When CrTa<sub>3</sub> [P4/mmm, #123] (-2% biaxial strain in the (100) plane) is calculated with r2SCAN+SOC, the volume is 16.1 Å³ per atom. When ordered Mg<sub>0.2</sub>Cd<sub>0.4</sub>Zn<sub>0.4</sub>S [Imm2, #44] (+1% biaxial strain in the (001) plane) is calculated with HSEsol, the volume is 22.1 Å³ per atom. We ran PET-OMat-S+D3(BJ) (machine-learned potential) on layered lithium niobite and found that its volume is 9.5 Å³ per atom. In the lab, it shows a volume of 9.66 Å³/atom (diffraction). We ran vdW-DF3-opt2 on P<sub>3</sub>Cl [Cmc2<sub>1</sub>, #36] and found that its volume is 20.1 Å³ per atom. We ran r2SCAN+D3(BJ)-ATM on KYO2 [P63/mmc] and found that its volume is 15.9 Å³ per atom. We ran r2SCAN+D3(BJ)-ATM on AgGa3As2Se2 [P-4m2] and found that its volume is 23.6 Å³ per atom. When InSc<sub>2</sub>P [C2/m, #12] is calculated with r2SCAN+D3(BJ), the volume is 21.5 Å³ per atom. When Ga<sub>2</sub>Ag<sub>2</sub>LaSr [P-3m1, #164] (-1.2% uniaxial strain along [11-20]) is calculated with HSE06 (remark: doubtful: it relaxed to a cell whose proportions differ from the given one's by over 8%), the volume is 25.4 Å³ per atom. When HgAu<sub>2</sub>GeTe<sub>4</sub> [I-42m, #121] is calculated with mBEEF, the volume is 30.8 Å³ per atom. When Au<sub>3</sub>Na<sub>2</sub>KSbP [R3m, #160] is calculated with revPBE0, the volume is 26.3 Å³ per atom. We ran r²SCAN on RhIr<sub>2</sub>V [P4/mmm, #123] and found that its volume is 13.7 Å³ per atom. When MnV4W [F-43m] is calculated with GGA-PBEsol, the volume is 13.4 Å³ per atom.